Calculated properties

Experiment gives unstrained Ni3Fe (Pm-3m) a volume of 11.14 Å³/atom (diffraction). Calculations on Ni3Fe [Pmmn] (-1% biaxial strain in the (001) plane) with PBEsol yield a volume of 10.5 Å³ per atom.